Simulation summary

Q: What does revTPSS give for the (11-20) surface of Al5PAs3Sb (space group R3m) (4.0 Å film)?
A: The E_vac − E_CBM is 3.65 eV.

Q: What does WC give for the (110) surface plane of zinc-blende GaBi (space group F-43m) (9.1-Å-thick slab)?
A: The E_vac − E_CBM is 3.78 eV.

Task: estimate the HSE06@PBE result for a sheet of epsilon-GaTe (space group P-6m2) (2 layers).
Answer: E_vac − E_CBM 3.62 eV

Q: What does vdW-DF-cx give for the (001) surface plane of GeSi2 (space group C2/m) (film thickness: 11.5 Å, termination: H)?
A: The E_vac − E_CBM is 3.62 eV.

Q: What does PBE0@PBE give for a (11-20) film of InN (about 7 Å thick, with Ga for the outermost In)?
A: The E_vac − E_CBM is 4.44 eV.

Task: estimate the RPBE result for the (110) surface of CsKS (space group F-43m) (8.2 Å film).
Answer: E_vac − E_CBM 0.79 eV

Q: What does DFT (PBE) give for the (10-10) surface plane of ScAlN2 (space group R-3m) (4.4-Å-thick slab)?
A: The E_vac − E_CBM is 3.30 eV.

Task: estimate the PBE+D3(BJ) result for the (11-20) surface plane of MgZnO2 (space group R-3m) (7.6-Å-thick slab).
Answer: E_vac − E_CBM 3.82 eV

Q: What does DFT (PBEsol) give for the (110) surface plane of zinc-blende SnGe (film thickness: 10.8 Å, termination: H)?
A: The E_vac − E_CBM is 3.93 eV.

Q: What does optB88-vdW give for the (001) surface plane of TiMoN2O2 (space group C2/m) (12.6-Å-thick slab)?
A: The E_vac − E_CBM is 5.19 eV.

In the lab, SnO2 (P42/mnm) shows an electron affinity of 4.8 eV.
Q: What does HSE06@PBE give for the (110) surface of SnO2 (space group I-42d) (6.2 Å film)?
A: The E_vac − E_CBM is 5.85 eV.

Q: What does hybrid DFT (HSE06) give for Si substituting for Sb in a sheet of BiSbTe3 (with 14.3% silicon and +0.8% equibiaxial strain in the sheet plane)?
A: The E_vac − E_CBM is 4.86 eV.

Q: What does DFT (PBEsol) give for the (100) surface plane of GeSi5 (space group I-4m2) (film thickness: 3.9 Å, termination: H)?
A: The E_vac − E_CBM is 3.02 eV.

Q: What does r2SCAN+SOC give for a two-dimensional structure of CdI2-type PtSe2 (2 layers thick)?
A: The E_vac − E_CBM is 4.62 eV.

Task: estimate the DFT (PBE) result for the (100) surface plane of SnSi (space group Pmma) (film thickness: 4.2 Å, termination: H).
Answer: E_vac − E_CBM 3.23 eV

Q: What does rev-vdW-DF2 give for a two-dimensional structure of Ge2SeTe (space group Pmc21) (2 layers thick) (remark: doubtful: the cells may differ in a second way, such as a distortion that only some of them made, so their differences needn't come from the stated change)?
A: The E_vac − E_CBM is 3.90 eV.

Q: What does HSE06@PBE give for a two-dimensional structure of WMoS4 (space group Cm) (2 layers thick) (remark: doubtful)?
A: The E_vac − E_CBM is 3.76 eV.

Task: estimate the PBE+U+D3(BJ) result for the (100) surface of Cu3In2AlO6 (space group C2/m) (7.0 Å film).
Answer: E_vac − E_CBM 5.45 eV

Q: What does HSE06@PBE give for the (010) surface plane of InGaAlN3 (space group Cm) (4.9-Å-thick slab)?
A: The E_vac − E_CBM is 4.00 eV.

Experimentally, the (110) surface of ZnS (F-43m) has an electron affinity of 3.8 eV ((110) face, photoemission ionisation energy minus band gap).
Q: What does PBE0@PBE give for the (110) surface plane of zinc-blende ZnS (7.6-Å-thick slab)?
A: The E_vac − E_CBM is 2.86 eV.

In the lab, HfO2 (phase not stated) shows an electron affinity of 2.5 eV.
Task: estimate the DFT (r2SCAN) result for the (100) surface of HfO2 (space group P42/nmc) (7.1 Å film).
Answer: E_vac − E_CBM 1.79 eV

Task: estimate the PBE+D3(BJ) result for the (11-20) surface plane of In3PAsSb (space group P3m1) (8.7-Å-thick slab).
Answer: E_vac − E_CBM 3.86 eV

Task: estimate the hybrid DFT (HSE06) result for a sheet of Hf3Se5Te.
Answer: E_vac − E_CBM 4.73 eV

Task: estimate the DFT (LDA) result for a two-dimensional structure of Sb2Se2Te (space group R3m) (2 layers thick) (remark: doubtful).
Answer: E_vac − E_CBM 5.45 eV

Q: What does DFT (PBE) give for the (100) surface plane of LaSi2NbO8 (space group I-4m2) (10.3-Å-thick slab)?
A: The E_vac − E_CBM is 4.37 eV.

Q: What does HSE06@PBE give for the (0001) surface plane of β-Ge3N4 (space group P63/m) (4.6-Å-thick slab)?
A: The E_vac − E_CBM is 5.38 eV.

Task: estimate the rev-vdW-DF2 result for the (100) surface of LiBiSeTe (space group Pmn21) (6.7 Å film).
Answer: E_vac − E_CBM 4.41 eV

Q: What does hybrid DFT (HSE06) give for a two-dimensional structure of W2Se3Te (space group P21/m) (2 layers thick)?
A: The E_vac − E_CBM is 3.31 eV.

Q: What does HSE06@PBE give for a two-dimensional structure of Sb2Te3?
A: The E_vac − E_CBM is 3.85 eV.

Task: estimate the DFT (PBE) result for the (11-20) surface of KO3Br (space group R3m) (9.1 Å film).
Answer: E_vac − E_CBM 2.31 eV

Measurements on LiF (Fm-3m) find an electron affinity of 1 eV (nanostructure, 15 nm nanocrystalline film on Si(001), not epitaxial, (e).
Task: estimate the DFT (r2SCAN) result for the (110) surface plane of LiF (12.9-Å-thick slab).
Answer: E_vac − E_CBM 0.61 eV

In the lab, AgBr (Fm-3m) shows an electron affinity of 3.5 eV.
Task: estimate the PBE0+D3(BJ) result for the (11-20) surface plane of wurtzite AgBr (space group P63mc) (17.4-Å-thick slab).
Answer: E_vac − E_CBM 4.00 eV